{"compound": "AlPd4ZnZr2", "space_group": "#164", "method": "HSE06 hybrid DFT", "computed Eg [eV]": 0.0}
{"compound": "RbKLiAs", "space_group": "P21/m", "method": "r2SCAN meta-GGA", "remark": "doubtful", "mh* (harmonic average over directions) [m₀]": 4.233}
{"compound": "GaIr4MgZn2", "space_group": "#123", "method": "MACE-MPA-0 (machine-learned potential)", "remark": "without LO-TO splitting", "maximum zone-center phonon frequency (no LO-TO splitting) [1/cm]": 328}
{"compound": "Zn5S4Te", "space_group": "R3m", "method": "vdW-DF2", "E_f [eV per atom]": -0.8}
{"compound": "GaHfMoZr", "space_group": "#99", "method": "DFT-LDA", "V/N [Å3/atom]": 18}
{"compound": "MgPdPtSi", "space_group": "#47", "system": "using the MgPtPdGe cell parameters", "method": "DFT (PBEsol)", "computed Eg [eV]": 0.0}
{"compound": "TaNb2Cr2Mo", "space_group": "Cmmm", "method": "HSE12", "remark": "without LO-TO splitting", "maximum zone-center phonon frequency (no LO-TO splitting) [1/cm]": 285}
{"compound": "Ba2Li2Se5Zr", "space_group": "#12", "method": "HSE06 hybrid DFT", "computed Eg [eV]": 1.4}
{"compound": "MoN", "space_group": "P63/mmc", "method": "r2SCAN+SOC", "computed Eg [eV]": 0.0, "experiment": "MoN (P63mc): band gap 0 eV (a metal, no gap)"}
{"compound": "B2GaLuO6", "space_group": "#148", "method": "HSE06 hybrid DFT", "computed Eg [eV]": 6.9}
{"compound": "Al2CuNi", "space_group": "#156", "method": "OFR2", "electronic DOS in a window of about ±0.2 eV centered on the Fermi energy [states/eV per atom]": 0.419, "⟨vF⟩ [10⁵ m/s]": 5.497}
{"compound": "BrCl2Cs", "space_group": "#166", "method": "DFT-LDA", "stiffness matrix element C13 [GPa]": 4.63, "stiffness matrix element C33 [GPa]": 60.33, "stiffness matrix element C44 [GPa]": 5.95, "Voigt-Reuss-Hill Poisson ratio ν_VRH": 0.292, "polycrystalline P-wave velocity [km/s]": 2.817, "aggregate shear-wave velocity VS [km/s]": 1.526}
{"compound": "AgCu2PS4", "space_group": "Pmn21", "system": "+0.8% uniaxial strain along [010]", "method": "evGW@r2SCAN", "computed Eg [eV]": 2.2}
{"compound": "Au2BrI", "space_group": "P42cm", "method": "B1WC", "computed min. direct gap [eV]": 2.471}
{"compound": "CuTa", "space_group": "#62", "method": "DFT (PBEsol)", "electronic DOS in a window of about ±0.2 eV centered on the Fermi energy [states/eV per atom]": 0.778, "G_Hill [GPa]": 47.70, "aggregate Young's modulus Y (VRH) [GPa]": 132.6, "Voigt-Reuss-Hill Poisson ratio ν_VRH": 0.390, "polycrystalline P-wave velocity [km/s]": 4.366, "aggregate shear-wave velocity VS [km/s]": 1.856}
{"compound": "CaGa2Mg2N4", "space_group": "#8", "method": "DFT (PBEsol)", "remark": "without LO-TO splitting", "maximum zone-center phonon frequency (no LO-TO splitting) [1/cm]": 732}
{"compound": "Nb2Pt", "space_group": "P4/nmm", "method": "HSE06 hybrid DFT", "electronic DOS in a window of about ±0.4 eV centered on the Fermi energy [states/eV per atom]": 0.642}
{"compound": "Pt3S2Se3Te", "space_group": "#156", "method": "rVV10", "V/N [Å3/atom]": 22}
{"compound": "Ag5In", "space_group": "#189", "method": "r2SCAN+rVV10", "E_f [eV per atom]": 0.0}
{"compound": "Bi4Br3ClSe4", "space_group": "#8", "method": "PET-MAD-S 1.6+D3(BJ) (machine-learned potential)", "G_Hill [GPa]": 12.68, "aggregate Young's modulus Y (VRH) [GPa]": 32.04, "Voigt-Reuss-Hill Poisson ratio ν_VRH": 0.263}
{"compound": "Mo2Ru3", "space_group": "I4/mmm", "method": "DFT (PBEsol)", "V/N [Å3/atom]": 15}
{"compound": "Ge4Si3Sn", "space_group": "#6", "method": "HSE06 hybrid DFT", "V/N [Å3/atom]": 23}
{"compound": "P2ScV2Zr", "space_group": "#107", "method": "r2SCAN+SOC", "electronic DOS in a window of about ±0.2 eV centered on the Fermi energy [states/eV per atom]": 0.387}
{"compound": "Al4As4SZn", "space_group": "#160", "system": "+2.4% biaxial strain in (0001), no Poisson relaxation", "method": "DFT (PBEsol)", "remark": "doubtful", "εs": 12}
{"compound": "C54 TiGe2", "space_group": "Fddd", "method": "HSEsol", "lowest zone-center optical phonon frequency (negative if imaginary) [1/cm]": 104.8}
{"compound": "GeO8Ti3", "space_group": "#21", "method": "optB88-vdW", "V/N [Å3/atom]": 12}
{"compound": "HfN2STi", "space_group": "#107", "system": "+1% isotropic strain within the (001) plane", "method": "MS0", "energy difference ΔE with respect to the unstrained lattice [meV/atom]": 2.271, "mean in-plane normal stress in the tension-positive convention [GPa]": 2.204}
{"compound": "K2Li4PSb", "space_group": "#25", "method": "HISS", "remark": "without LO-TO splitting", "maximum zone-center phonon frequency (no LO-TO splitting) [1/cm]": 462}
{"compound": "Pb5Se6Sn", "space_group": "#162", "method": "DFT (PBEsol)", "lowest zone-center optical phonon frequency (negative if imaginary) [1/cm]": -28.90}
{"compound": "YNi4Si", "space_group": "Cmmm", "method": "HSE06 hybrid DFT", "V/N [Å3/atom]": 13}
{"compound": "Y3As2", "space_group": "R-3m", "method": "DFT (PBEsol)", "lowest zone-center optical phonon frequency (negative if imaginary) [1/cm]": 79.15}
{"compound": "MgSe2Zn", "space_group": "#166", "system": "+1% isotropic strain within the (0001) plane", "method": "DFT (PBEsol)", "remark": "without LO-TO splitting", "maximum zone-center phonon frequency (no LO-TO splitting) [1/cm]": 264}